Q: What does SevenNet-0 (machine-learned potential) give for In₄Cu₂Ag₂Pd₅Ni₃ in Cm?
A: The mean atomic volume is 16 Å^3/atom.

Task: estimate the PET-OMat-S (machine-learned potential) result for VCr2Ta3C6 in P3.
Answer: mean atomic volume 11 Å^3/atom

Q: What does PBEsol give for α-ZrSi in Pnma?
A: The mean atomic volume is 17 Å^3/atom.
Experimentally, it has a volume of 17.41 Å³/atom (diffraction).

Task: estimate the SevenNet-l3i5 (machine-learned potential) result for AlGaNP in P3m1.
Answer: mean atomic volume 15 Å^3/atom